Simulation summary

| Compound | Space group | Case | Method | Remark | Atomic volume [Å^3/atom] | experiment |
|---|---|---|---|---|---|---|
| Ti$_2$PbBaO$_6$ | P4mm | - | DFT-PBE | doubtful: it relaxed to a cell whose proportions differ from the given one's by over 8% | 14 | - |
| β-FeB | - | uniaxial strain ∥ [010]: +1.5% | CHGNet 0.3.0 (machine-learned potential) | - | 8 | unstrained FeB (Pnma): volume = 8.23 Å³/atom (300 K, diffraction) |